Calculated properties

Formula; Symmetry; System; Theory; Result; measured
ramsdellite-type TiO2; -; -; r2SCAN; "electronic permittivity 5.73; lowest optical vibration 58 cm⁻¹; highest vibration at Γ, with the longitudinal shift 864 cm⁻¹; largest principal refractive index 2.61; largest principal Born charge of Ti 7.04 e"; TiO2 (rutile, P42/mnm): electronic permittivity = 7.37 (weighted mean over directions)
Co2ZrIn intermetallic; Fm-3m; -; r2SCAN; formation energy -0.30 eV/atom; -
HgAsO3; P-31m; -; r2SCAN with independent particles and HSE06's gap; "electronic permittivity by independent particles 4.03; spread of the onset of absorption between polarisations 0.81 eV; limiting solar efficiency of a film 500 nm thick 4.9 %; absorption coefficient at 589 nm 0.00 per μm"; -
vanadium rhenium silicide VReSi4; F222; -; r2SCAN; "highest vibration at Γ, without the longitudinal shift 451 cm⁻¹; lowest optical vibration 175 cm⁻¹; root-mean-square frequency of the vibrations 300 cm⁻¹"; -
Zr3Sn intermetallic; P63/mmc; -; r2SCAN; "density 7.30 g/cm³; cohesive energy 5.47 eV/atom; states at Fermi level 0.803 per eV per atom"; -
lithium beryllium arsenide LiBeAs; Pnma; -; HSE06; volume 13.7 Å³/atom; LiBeAs (P4/nmm): volume = 14.57 Å³/atom (diffraction)
strontium aluminum germanide SrAl2Ge2; P-3m1; -; r2SCAN; magnetic moment 0.00 μB/atom; -
sodium copper silicide Na3CuSi4; Pmmn; temperature: 300; Boltzmann equation in PET-MAD, on a structure that the potential relaxed and DFT didn't; "mean lattice thermal conductivity at 300 K by the Boltzmann equation in a learned potential 1.07 W/(m K); lattice thermal conductivity in its best direction at 300 K by the Boltzmann equation in a learned potential 1.63 W/(m K); lattice thermal conductivity in its worst direction at 300 K by the Boltzmann equation in a learned potential 0.69 W/(m K); ratio of the best direction's lattice thermal conductivity to the worst's at 300 K by the Boltzmann equation in a learned potential 2.35; mean lattice thermal conductivity with one isotope of each element at 300 K by the Boltzmann equation in a learned potential 1.08 W/(m K); mean width of the phonons, as a share of their frequency, at 300 K by the Boltzmann equation in a learned potential 4.9 %"; -
gadolinium iridium hydride GdIrH2; P63/mmc; -; r2SCAN; "density 10.83 g/cm³; energy above competing phases 203 meV/atom; cohesive energy 4.47 eV/atom; states at Fermi level 0.04 per eV per atom"; -
KICl4; P4/mcc; -; r2SCAN; magnetic moment 0.00 μB/atom; -
ordered GeI1.5Cl0.5; P3m1; -; r2SCAN+D4; volume 33.6 Å³/atom; -
LiTa2S4; P-3m1; -; r2SCAN; "logarithmic mean energy of the phonons that couple in r2SCAN 15.3 meV; London penetration depth without defects in r2SCAN 94 nm; coherence length without defects in r2SCAN 88 nm; spread of the superconducting gap over the Fermi surface in r2SCAN 36 %; product of λ and the phonons' mean square energy in r2SCAN 271 meV²"; -
BaTl3; Cmcm; -; isotropic Eliashberg theory in PBEsol; superconducting temperature by isotropic Eliashberg theory 1.7 K; -
sodium barium silver hydride NaBa2AgH6; P4/mmm; -; r2SCAN; computed band gap 0.98 eV; -
Rb2TeI6; Fm-3m; -; r2SCAN; electronic permittivity by r2SCAN 5.29; -
Ga4SiP2S; I-4; -; r2SCAN; "electronic permittivity 9.74; lowest optical vibration at Γ 97 cm⁻¹; highest vibration at Γ, with the longitudinal shift 421 cm⁻¹"; -
magnesium platinum silicide Mg2PtSi; P63/mmc; -; r2SCAN; volume 16.9 Å³/atom; volume = 16.73 Å³/atom (diffraction)
potassium actinium sulfide KAcS2; Fd-3m; -; r2SCAN+rVV10; "density 4.49 g/cm³; energy above competing phases -75 meV/atom; cohesive energy 4.92 eV/atom"; -
Li4BN2(N3); R-3m; -; r2SCAN; magnetic moment 0.00 μB/atom; -
platinum germanide Pt3Ge2; Cmcm; -; r2SCAN; formation energy -0.43 eV/atom; -
Ag2GaSe2I; I-4m2; -; r2SCAN+rVV10; electron effective mass 0.11 m_e; -
thallium mercury hafnium selenide Tl2HgHfSe4; C2/c; -; r2SCAN; "hole mass in the lightest direction 0.17 mₑ; hole mass in the heaviest direction 0.69 mₑ; density-of-states mass of the holes 0.35 mₑ; holes' distance to the next band at their edge 0.83 eV; holes' least distance to the next band, among the states near their edge 0.68 eV; distance from the holes' edge to the other spin's 0.00 eV"; -
Hg2SbF7; C2/m; -; r2SCAN+D4; "density 5.99 g/cm³; energy above competing phases 25 meV/atom"; -
Au2XeSe; P4/nmm; -; r2SCAN+D4; magnetic moment 0.00 μB/atom; -
YbPdTl intermetallic; P-62m; -; PBEsol with the coupling to phonons; Sommerfeld coefficient γ 7.95 mJ/(mol K²); -
strontium indium rhodium oxide Sr3InRhO6; R-3c; -; an independent-particle absorption spectrum (r2SCAN+rVV10, shifted to HSE06's gap); "birefringence at 589 nm 0.156; refractive index at 589 nm 2.13; computed height of the onset of absorption above the band gap 0.66 eV"; -
verneite (Na2Ca3Al2F14); -; -; r2SCAN; volume 12.6 Å³/atom; volume = 12.85 Å³/atom (diffraction)
CuAl4 intermetallic; P4/mcc; -; PBE; "density 3.47 g/cm³; energy above competing phases 112 meV/atom; cohesive energy 3.45 eV/atom; states at Fermi level 0.39 per eV per atom"; -
potassium bromide KBr3; R-3m; -; r2SCAN+rVV10; volume 31.7 Å³/atom; -
ordered Sn0.5Ge0.5Te; R3m; -; r2SCAN, of the electrons alone, at long wavelengths; "birefringence 1.785; refractive index 4.620"; -
NaBiS2; C2/c; -; r2SCAN; "electronic permittivity 9.39; lowest optical vibration at Γ 53 cm⁻¹; highest vibration at Γ, with the longitudinal shift 288 cm⁻¹; mean frequency of the polar vibrations 107 cm⁻¹"; -
rhombohedral CsPbF3; -; -; HSE06; static dielectric constant 15.6; -